Computed values

With DD-RSH-CAM, we obtain for NaTlO [No. 166] a calculated smallest direct gap of 2.775 eV.

Measurements on GaSe (P63/mmc) find a volume of 24.13 Å³/atom (diffraction). Calculations on gamma′-gallium monoselenide [No. 166] with HSE06+D3(BJ) yield a volume of 24 Å³/atom.

In the lab, PtAl (P213) shows a formation enthalpy of -47.95 kcal/mol, or -1.04 eV/atom (298 K). With rVV10, we obtain for B20 PtAl [No. 198] (remark: doubtful: it includes the strain energy of another functional's geometry) a formation energy of -1.0 eV/atom.

With PBEsol, we obtain for CdPb3S3Se [No. 160] a lowest optical phonon at the zone centre (negative if imaginary) of 41.04 cm⁻¹.

Calculations on NaGaS2 [No. 164] with TASK yield a mean electron effective mass of 0.49 m_e.

With TASK, we obtain for Ti2Sn2Te3SSe4 [P1] a mean electron effective mass of 0.62 m_e.

With PBEsol, we obtain for Mg3BN3 (magnesium boronitride) [No. 123] (started as P4/mmm) a formation energy of -0.9 eV/atom.

With r²SCAN, we obtain for InGaPSb [Pmn21] (on the lattice of InGaAsSb) a mean distance to the nearest neighbour of 2.539 Å and a mean distance from the P site to its 4 nearest neighbours of 2.524 Å.